Within PBEsol+D3, 4H-SiC (P63mc) is found to have a cell volume per atom of 10.4 Å^3/atom. In the lab, SiC (R3m) shows a volume of 10.36 Å³/atom (diffraction).
Within PET-OMat-S (machine-learned potential), SnC3Si8 (C222) is found to have a G_H of 68.53 GPa, a Young's modulus (Voigt–Reuss–Hill average) of 171.9 GPa, a highest Gamma-point phonon wavenumber of the calculated cell of 691.5 cm⁻¹ and a formation energy referenced to the I41/amd phases of SnSi2 and CSi2 of 145.5 meV atom⁻¹.
CsCuCl2Br (Cmcm) was studied in GGA-PBE, where its electronic density of states near the Fermi level (within about 0.2 eV) equals 1.125 states/eV per atom and its largest local spin magnetic moment μ_spin equals 0.001 Bohr magnetons.
A substitutional Si impurity at the Ga site in rhombohedral Al2GaInO6 (R3, #146) (1 in 4) was studied in GGA-PBEsol, where its substitutional energy equals -0.19 eV.
The (110) surface of NaTl (Pm-3m) (13.6 Å film) was studied in GGA-PBE, where its average nearest-neighbor distance equals 3.299 Å, its film thickness (nucleus to nucleus) equals 11.43 Å and its shortest nearest-neighbor distance equals 3.239 Å.
A neutral Si-on-Ge antisite in GeSi3 (Pmm2) (under +1% of biaxial strain in the (100) plane ({110} on the underlying cubic axes), 32-atom cell) was studied in PBE0@PBE, where its theoretical largest E_g near the Fermi energy equals 1.472 eV and its theoretical highest occupied to lowest unoccupied eigenvalue gap equals 1.472 eV.
rhombohedral CCrNTi (R3m, #160) (under +2% of biaxial strain in the (0001) plane) was studied in PW91 (remark: not the ground state), where its electronic density of states near the Fermi level (within about 0.4 eV) equals 0.569 states/eV per atom, its spin polarization ratio near the Fermi energy equals 37.07 % and its largest local spin magnetic moment μ_spin equals 1.917 Bohr magnetons.
The (100) surface of Li3PSe4 (I-42m) (11.9 Å film) was studied in HSE, where its theoretical energy band gap equals 2.32 eV.
The (010) surface of MoP2 (Cmc21) (22.5 Å film) was studied in WC, where its electronic density of states near the Fermi level (within about 0.2 eV) equals 0.223 states/eV per atom.
Within GGA-PBEsol, wurtzite cadmium(II) sulfide (P6_3mc, #186) is found to have a cell volume per atom of 24.8 Å^3/atom. In experiments on CdS (P63mc), the volume is 25.12 Å³/atom (diffraction).
Within r²SCAN, orthorhombic BC2ScZr (Cmcm, #63) is found to have a formation enthalpy of -0.79 eV/atom.
Within GGA-PBE, a (110) film of tantalum monocarbide (about 10 Å thick, with V for the outermost Ta) is found to have an electronic density of states near the Fermi level (within about 0.2 eV) of 0.444 states/eV per atom.